{"formula": "CrBr2", "sg": "Cmc21", "xc": "HSE06+D3", "remark": "not the ground state", "bulk modulus K [GPa]": 14}
{"formula": "MnCo3", "sg": "R-3m, No. 166", "observed": "Co0.75Mn0.25 (alloy, Fm-3m): ordered moment 0.6 μB (for Co, average moment)", "xc": "BEEF-vdW", "DOS within ~0.4 eV of EF [states/eV per atom]": 1.589, "spin polarization P close to the Fermi level [%]": -34.52, "largest atomic spin magnetic moment [μB]": 3.083}
{"formula": "Mg2Cu3SbO6", "sg": "R-3c, No. 167", "xc": "N12-SX", "calculated E_gap [eV]": 2.53}
{"formula": "Bi2SbTe3", "sg": "P-3m1", "xc": "r²SCAN", "remark": "doubtful: it includes the strain energy of another functional's geometry", "heat of formation [eV/atom]": -0.22}
{"formula": "ordered CdS0.75Te0.125Se0.125", "sg": "Pm, No. 6", "xc": "r²SCAN", "heat of formation [eV/atom]": -0.75}
{"formula": "Zr2Ni3Cu3", "sg": "R32, No. 155", "xc": "GGA-PBEsol", "mean atomic volume [Å³/atom]": 13.4}
{"formula": "Al2NbVO8", "sg": "Pmma, No. 51", "xc": "r²SCAN", "hole effective mass mh* harmonically averaged over directions [m₀]": 1.596}
{"formula": "Ag7Cu", "sg": "P4/mmm, No. 123", "xc": "vdW-DF3-opt2", "remark": "doubtful: it includes the strain energy of another functional's geometry", "heat of formation [eV/atom]": 0.03}
{"formula": "TaAu3", "sg": "P-6m2", "xc": "LDA", "DOS within ~0.2 eV of EF [states/eV per atom]": 0.447, "average Fermi velocity [10⁵ m/s]": 6.204}
{"formula": "Nb2Rh", "sg": "Fmmm, No. 69", "xc": "rev-vdW-DF2", "bulk modulus K [GPa]": 206}
{"formula": "ScZr4TiSn4", "sg": "P4/m, No. 83", "xc": "PET-OMat-S (machine-learned potential)", "remark": "without LO-TO splitting", "highest phonon wavenumber at q = 0 (without LO–TO splitting) [cm^-1]": 242}
{"formula": "GaB4As3PSb", "sg": "P1", "xc": "mTASK", "remark": "doubtful", "me* [m₀]": 0.29}